Computed values

Experimentally, unstrained ZnO (P63mc) has a volume of 11.80 Å³/atom (diffraction). rigid-ion Morse (force field) gives zincite (ZnO) (-1.5% biaxial strain in the (0001) plane) an average volume per atom of 11.5 Å³/atom.